Calculated properties

Task: estimate the SevenNet-l3i5 (machine-learned potential) result for BeH2 (#122).
Answer: mean atomic volume 8.5 Å^3/atom
In the lab, BeH2 (Ibam) shows a volume of 8.09 Å³/atom (diffraction).